DFT results

HSE06 hybrid DFT gives CdGa3 (space group Cmmm) (remark: doubtful) a mean Fermi velocity of 13.93 10⁵ m/s.
r2SCAN+SOC predicts that W3In (space group P4/mmm) (remark: doubtful) has a mean Fermi velocity of 3.891 10⁵ m/s.
HISS predicts that Ti3Sn (space group Pm-3m) (+2.25% shear strain between [110] and [001]) (remark: doubtful) has a mean Fermi velocity of 2.785 10⁵ m/s.
vdW-DF3-opt1 predicts that MgNiN (space group P4/mmm) has a mean Fermi velocity of 3.344 10⁵ m/s, a shear modulus (Hill average) of 73.50 GPa, a Young's modulus (Hill average) of 187.6 GPa, an elastic constant C11 of 191.7 GPa, an elastic constant C12 of 62.78 GPa and an elastic constant C13 of 75.77 GPa.
r2SCAN meta-GGA predicts that Nb2MoNi (space group P4/mmm) (remark: doubtful) has a mean Fermi velocity of 3.301 10⁵ m/s.
BLYP predicts that LaYMgAl (space group P4mm) (on the lattice of LaYAgAl) (remark: doubtful) has a mean Fermi velocity of 2.211 10⁵ m/s.
r2SCAN meta-GGA gives TiN (titanium nitride) (space group P6_3/mmc) (at 1.5 GPa) (remark: doubtful) a mean Fermi velocity of 3.715 10⁵ m/s.
WC gives ZrIr2Co (space group P4/mmm) a mean Fermi velocity of 3.803 10⁵ m/s.
OFR2 gives BaGe2 (space group P6/mmm) (remark: doubtful) a mean Fermi velocity of 5.141 10⁵ m/s.
GGA-PBEsol gives tetragonal cesium superoxide a mean Fermi velocity of 1.017 10⁵ m/s.
r2SCAN+SOC gives Ba2ZnSn (space group Imm2) a mean Fermi velocity of 2.890 10⁵ m/s.
r2SCAN meta-GGA predicts that MgCa (space group Pm-3m) (remark: doubtful) has a mean Fermi velocity of 6.000 10⁵ m/s and a Poisson's ratio (Hill average) of 0.242.
GGA-PBEsol predicts that B19 WIr (+1.2% uniaxial strain along [001]) (remark: doubtful) has a mean Fermi velocity of 5.382 10⁵ m/s.
GGA-PBEsol gives Ta2MnIn (space group P4/mmm) (remark: doubtful) a mean Fermi velocity of 3.663 10⁵ m/s.
WC gives ZrTe (space group P-6m2) (+3% uniaxial strain along [1-100]) a mean Fermi velocity of 2.602 10⁵ m/s, an energy relative to the unstrained cell of 5.941 meV/atom and a uniaxial stress, positive in tension of 2.795 GPa.
HSE06 hybrid DFT predicts that Si2CGe (space group C2/m) has a mean Fermi velocity of 9.360 10⁵ m/s.
GGA-PBEsol predicts that MgAl (space group C2/m) (on the lattice of MgGa) (remark: doubtful) has a mean Fermi velocity of 10.60 10⁵ m/s.
WC predicts that CrMo3 (space group Fm-3m) (at 5 GPa) (remark: doubtful) has a mean Fermi velocity of 3.629 10⁵ m/s.
HSE06+D3(BJ) predicts that Sb (antimony) (space group R-3m) (remark: doubtful) has a mean Fermi velocity of 7.001 10⁵ m/s.
HSE06 hybrid DFT predicts that CV2 (space group P-3m1) has a mean Fermi velocity of 2.788 10⁵ m/s.
rSCAN predicts that V2AuAl (space group I4/mmm) (remark: doubtful) has a mean Fermi velocity of 3.597 10⁵ m/s.
LAK predicts that Cu3Au-type Ni3Sn (+2.4% uniaxial strain along [001]) has a mean Fermi velocity of 1.542 10⁵ m/s.
DFT-LDA predicts that L21 Co2FeSi (+1.8% shear strain between [001] and [110]) has a mean Fermi velocity of 1.920 10⁵ m/s, a spin polarisation near the Fermi level of -71.87 % and a largest spin moment on one atom of 2.683 μB. Measurements on unstrained Co2FeSi (L2_1 full Heusler, Fm-3m) find an ordered moment of 2.6 μB (for Fe, 300 K, XMCD at L2).
r2SCAN meta-GGA predicts that L1₂-ordered Pt3Ag has a mean Fermi velocity of 4.354 10⁵ m/s.